Calculations on CY2 electride (space group R-3m) (+1.6% biaxial strain in the (0001) plane) with HSE12s yield a calculated energy band gap of 0.00 eV. Measurements on unstrained CY2 (R-3m) find a band gap of 0 eV (metallic, no gap).

Calculations on NPdTi2 (space group P63/mmc) with mBEEF yield a calculated energy band gap of 0.00 eV.

Calculations on Br4In2Se (space group I4/mmm) with HSE06 hybrid DFT yield a calculated energy band gap of 1.98 eV.

With N12-SX, we obtain for F4MoN2 (space group P-1) a calculated energy band gap of 2.12 eV.

Calculations on Cu2P4Sr (space group I4/mmm) with DFT-LDA yield a calculated energy band gap of 0.00 eV.

With optB88-vdW, we obtain for BaBi2O4 (space group C2/m) a calculated energy band gap of 2.73 eV.

With HLE17, we obtain for h-MgO (space group P63/mmc) (at 4 GPa) a calculated energy band gap of 4.90 eV. When MgO (Fm-3m) at ambient pressure is measured, the band gap is 7.8 eV.

With HSE06 hybrid DFT, we obtain for GaLa2RuSb (space group P4/mmm) a calculated energy band gap of 0.00 eV.

With HSE06 hybrid DFT, we obtain for GaPPt5 (space group P4/mmm) (-3% uniaxial strain along [110]) a calculated energy band gap of 0.00 eV.

Calculations on B4NP2Sb (space group P3m1) with r2SCAN+SOC yield a calculated energy band gap of 0.00 eV.

Calculations on AsNOTh2 (space group P3m1) (+1.5% biaxial strain in the (0001) plane, other dimensions held) with PBE0 yield a calculated energy band gap of 2.22 eV.

With HSE06 hybrid DFT, we obtain for CSi7 (space group Pmm2) (-0.8% uniaxial strain along [100]) a calculated energy band gap of 0.00 eV.

Calculations on Ca3Cu2Mg2P4 (space group P-3m1) with GGA-PBEsol yield a calculated energy band gap of 0.25 eV.

With DFT-LDA, we obtain for ZnTa2N4 (space group Fd-3m) a calculated energy band gap of 0.18 eV.

With DFT-LDA, we obtain for Ir2Si (space group Fm-3m) a calculated energy band gap of 0.00 eV.

With OFR2, we obtain for GeScSe3 (space group Cmc21) (+0.5% biaxial strain in the (010) plane) a calculated energy band gap of 0.00 eV.